First-principles data

Formula; Symmetry; System; Functional; Remark; Highest-frequency Γ mode without LO–TO splitting [cm-1]; experimental value
alpha-Li2O; -; (111) biaxial strain, ε = -1%; PET-MAD-S 1.6 (machine-learned potential); without LO-TO splitting; 576; unstrained Li2O (antifluorite, Fm-3m): highest zone-centre phonon 520 cm⁻¹ (powder, Raman spectroscopy)
gamma-HTi; P4_2/mmc; +2.4% biaxial (001) strain at constant perpendicular cell length; DFT (r2SCAN); without LO-TO splitting; 1372; -
RhRu11; Amm2; -; PET-OMat-S (machine-learned potential); without LO-TO splitting; 259; -
MgZn2Se3; Imm2; -; MACE-MPA-0 (machine-learned potential); without LO-TO splitting; 270; -
GaInAsSb; R3m; +1.5% uniaxial strain along [0001]; SevenNet-0 (machine-learned potential); without LO-TO splitting; 190; -
Al4As2PSb; Pmm2; (001) biaxial strain, ε = +3%; DFT-PBEsol; without LO-TO splitting; 402; -
2H-AgGaO2; P63/mmc; -; DFT-PBE; without LO-TO splitting; 652; AgGaO2 (3-layer polytype, R-3m): highest zone-centre phonon 674 cm⁻¹ (powder, Raman)
In3P2Sb; I-4m2; -; DFT (LDA); without LO-TO splitting; 305; In3P2Sb (alloy, F-43m): highest zone-centre phonon 295 cm⁻¹ (film, room-temperature Raman scattering)
AgAlCaLi; F-43m; P = 10 GPa; DFT-PBEsol; without LO-TO splitting; 365; -
cubic Ag2O; Pn-3m; -0.8% biaxial strain in the (110) plane; MACE-MPA-0+D3(BJ) (machine-learned potential); without LO-TO splitting; 524; unstrained Ag2O (Pn-3m): highest zone-centre phonon 540 cm⁻¹ (powder, 300 K, far-infrared absorption)
AlB2InP4; Amm2; -; DFT-PBEsol; without LO-TO splitting; 657; -
Al4N3P; P-43m; -; DFT-PBE; without LO-TO splitting; 582; -
KScNb2O6; Amm2; -; MACE-MPA-0 (machine-learned potential); without LO-TO splitting; 611; -
In2NP; P-4m2; -; DFT (LDA); without LO-TO splitting; 449; -
GeIrOs; P4/nmm; -; SevenNet-l3i5 (machine-learned potential); without LO-TO splitting; 296; -
tiemannite (HgSe); -; (111) biaxial strain, ε = -1.2%; PBEsol+D3(BJ)-ATM; without LO-TO splitting; 139; unstrained HgSe (F-43m): highest zone-centre phonon 133 cm⁻¹ (90 K, Raman scattering)
MgCdCl4; -; sheet, +4% uniaxial strain in its plane, at right angles to a shortest lattice vector, other dimensions held; DFT-PBEsol; without LO-TO splitting; 324; -
GaH12Sc3; R-3m; -; SevenNet-0 (machine-learned potential); without LO-TO splitting; 1733; -
O3P4S3; C2; -; PBE+D3(BJ); without LO-TO splitting; 777; -
Ca2ZrSnO6; P4/mmm; -; MACE-MPA-0 (machine-learned potential); without LO-TO splitting; 790; -
Cd2S7SeZn6; P3m1; -; Stillinger-Weber (force field); without LO-TO splitting; 459; -
Co3Ni2Ru; P-3m1; -; SevenNet-l3i5 (machine-learned potential); without LO-TO splitting; 333; -
Ag3Mn2Ni3; P-4m2; -; MACE-MPA-0 (machine-learned potential); without LO-TO splitting; 227; -
NbP; I4_1md; (100) biaxial strain, ε = +1.5%; PET-MAD-S 1.6 (machine-learned potential); without LO-TO splitting; 351; unstrained NbP (non-centrosymmetric body-centred tetragonal (NbAs type), I41md): highest zone-centre phonon 389.2 cm⁻¹ (single crystal, 300 K, polarized micro-Raman)